niobium carbide (Nb3C2) in R-3c was studied in PBEsol, where its volume equals 12.7 Å³/atom.
Within SevenNet-l3i5 (machine-learned potential), lead telluride (PbTe) in P63/mmc is found to have a volume of 35.5 Å³/atom. Experimentally, PbTe (Fm-3m) has a volume of 29.18 Å³/atom (diffraction).
Within r²SCAN, Zr5Mo intermetallic in P-1 is found to have a volume of 21.8 Å³/atom.
Cs2VOF5 in I4mm was studied in AM05, where its volume equals 20.7 Å³/atom.
TaNbPd4 in Cmmm was studied in r²SCAN, where its volume equals 15.8 Å³/atom.
Mg2Cd3SSe4 in R3m was studied in HSE06, where its volume equals 27.2 Å³/atom.
Mg3S2Se in Cc was studied in PET-MAD-S 1.6+D3(BJ) (machine-learned potential), where its volume equals 23.5 Å³/atom.
Within PBEsol, Mn6In3GaAl2 intermetallic in Cm is found to have a volume of 14.6 Å³/atom.
Sc2HfZn6 in P6/mmm was studied in r²SCAN, where its volume equals 16.8 Å³/atom.
Within PBEsol, Ca5YAg3 intermetallic in Amm2 is found to have a volume of 28.6 Å³/atom.
Within PBEsol, nickel platinum iodide (NiPt2I9) in P321 is found to have a volume of 31.3 Å³/atom.
aluminum boride (AlB2) in P6/mmm was studied in PBEsol, where its volume equals 8.5 Å³/atom.
Within HSE06, ScAgTe2 in P-3m1 is found to have a volume of 26.5 Å³/atom.
Within rev-vdW-DF2, MoSeTe in P63mc is found to have a volume of 22.8 Å³/atom.
Ru2CoAl2 intermetallic in I4/mmm was studied in PBEsol, where its volume equals 13.1 Å³/atom.
Within r²SCAN, IrCu3 in P4/nmm is found to have a volume of 12.3 Å³/atom.